Calculated properties

PET-OMat-S+D3(BJ) (machine-learned potential) run on orthorhombic ordered Mo₀.₇₅W₀.₂₅S₂ in No. 44, uniaxial strain ∥ [100]: +0.5% finished: average volume per atom = 17.6 A^3/atom
GGA-PBE run on orthorhombic Ta₂O₅ in No. 65, uniaxial strain ∥ [100]: -3% finished: lattice parameter a = 3.755 Å, b-axis lattice constant = 13.38 Å, length of lattice vector c = 3.896 Å, crystal density = 7.499 g cm⁻³, average distance from each atom to its closest neighbor = 1.940 Å, smallest first-neighbour distance of oxygen = 1.915 Å [measured: unstrained Ta2O5 (phase not stated): density 8.2 g/cm³ (given as specific gravity)]
LDA run on molysite (FeCl₃) in No. 148 (remark: not the ground state) finished: largest atomic spin magnetic moment = 3.861 Bohr magnetons [measured: ordered moment 4.3 μB (for Fe, 4.2 K)]
LDA (VWN) run on LaGaO3 in Imma finished: m_e* = 0.41 mₑ
HSE run on trigonal CuP₂BiSe₆ in No. 163, uniaxial strain ∥ [112̄0]: +1.5% finished: calculated band gap E_g = 1.52 eV [measured: unstrained CuP2BiSe6 (P-31c): band gap 1.2 eV (powder, 295 K, diffuse reflectance)]
GGA-PBE run on tetragonal CuBiO₂ in No. 99, P = 4 GPa finished: average volume per atom = 14.3 A^3/atom
GGA-PBEsol run on rhombohedral CoNiO₃ in No. 148, (0001) plane strained biaxially by -4.5% finished: relative change in the (0001) interplanar spacing = 4.966 %
LDA run on hexagonal MgCd₂S₃ in No. 186 finished: harmonic mean of the directional hole effective masses = 0.390 mₑ
PBE0@PBE run on Bi₂Te₂S, nanosheet, under an in-plane biaxial strain of +1% finished: IP = 6.27 eV
LDA run on hexagonal HgSiNP in No. 187 (remark: doubtful: it includes the strain energy of another functional's geometry) finished: E_f = 1.01 eV/atom
GGA-PBE run on Sn3Ge5C2 in Imm2, +1.5% biaxial strain in the (001) plane finished: lattice parameter a = 3.963 Å, b-axis lattice constant = 3.973 Å, length of lattice vector c = 28.29 Å, crystal density = 5.542 g cm⁻³, average distance from each atom to its closest neighbor = 2.364 Å, smallest first-neighbour distance of germanium = 2.212 Å
GGA-PBEsol run on monoclinic ScAl₃B₂N₆ in No. 8, using the YAl₃B₂N₆ cell parameters finished: average distance from each atom to its closest neighbor = 1.689 Å, ⟨d⟩ from the Sc site to its 5 NNs = 2.214 Å
MACE-MPA-0 (machine-learned potential) run on Na4MoWO8 in F-43m, +1.2% uniaxial strain along [110] finished: strain energy = 0.428 meV per atom, σ (uniaxial, tension positive) = 0.792 GPa
optB86b-vdW run on IrNiSi4 in R-3m finished: density of states within about 0.2 eV of the Fermi energy = 0.223 states/eV per atom
r²SCAN run on monoclinic ZrSn₂PtS₈ in No. 12 finished: harmonic mean of the directional hole effective masses = 0.944 mₑ
rSCAN run on tetragonal LiLaBi₂ in No. 129, uniaxial strain ∥ [110]: +1.5% (remark: doubtful) finished: density of states within about 0.2 eV of the Fermi energy = 0.261 states/eV per atom
GGA-PBE run on monoclinic ordered Mg₀.₃₇₅Cd₀.₆₂₅Te in No. 6 finished: calculated band gap E_g = 1.13 eV
Stillinger-Weber (force field) run on trigonal ordered ZnS₀.₇₅Te₀.₂₅ in No. 156 finished: softest optical mode frequency at q = 0 (negative if unstable) = 55.16 1/cm
GGA-PBE run on rhombohedral Cr₃FeO₆ in No. 146, (0001) plane strained biaxially by -1% finished: magnetization M = 0.20 μ_B/atom
GGA-PBEsol run on cubic YF₃ in No. 221, input symmetry: R32, No. 155 finished: crystal density = 2.983 g cm⁻³, average distance from each atom to its closest neighbor = 2.165 Å, lattice parameter a = 4.331 Å, shortest distance between yttrium and a neighbouring atom = 2.165 Å [measured: YF3 (Pnma): density 5.069 g/cm³]
GGA-PBE run on orthorhombic ordered PtGe₀.₅Si₀.₅ in No. 31, (010) plane strained biaxially by -1% finished: N(E_F) = 0.229 states/eV per atom
PBE+D3(BJ) run on orthorhombic SiPCl in No. 46 finished: average volume per atom = 24.8 A^3/atom
GGA-PBE run on hexagonal LiAg₂ in No. 191 finished: average volume per atom = 18.0 A^3/atom
MACE-MPA-0 (machine-learned potential) run on monoclinic PdNiSi₂ in No. 6 finished: E_f = -0.51 eV/atom
GFN1-xTB (tight binding) run on monoclinic SnSi₃CGe₃ in No. 8, (010) plane strained biaxially by -0.75% finished: density of states within about 0.2 eV of the Fermi energy = 0.120 states/eV per atom, strain energy = 1.089 meV per atom, average in-plane stress (σ_xx + σ_yy)/2 (tensile > 0) = -1.164 GPa
r²SCAN run on Rb2V2Al2O7 in P1 finished: magnetization M = 0.31 μ_B/atom
LDA run on monoclinic ordered Cd₀.₅Zn₀.₅S in No. 8 finished: average volume per atom = 21.4 A^3/atom
r2SCAN+D3(BJ) run on Ga3AlAs4 in P-4m2, +1% biaxial strain in the (001) plane (remark: without LO-TO splitting) finished: maximum zone-center phonon frequency (no LO-TO splitting) = 383 1/cm
GGA-PBE run on monoclinic Cu₇VAs₄ in No. 15 finished: lattice parameter a = 12.76 Å, b-axis lattice constant = 5.784 Å, length of lattice vector c = 11.45 Å, interaxial angle β in the conventional cell = 116.7 °
PW91 run on rutile GeO2 in P42/mnm finished: relative energy vs. the C2/c polymorph = -68.74 meV per atom
LDA run on Sr2NiMoSe6 in Fm-3m finished: magnetization M = 0.08 μ_B/atom
GGA-PBEsol run on tetragonal Na₂CuBiF₆ in No. 123 finished: average volume per atom = 17.5 A^3/atom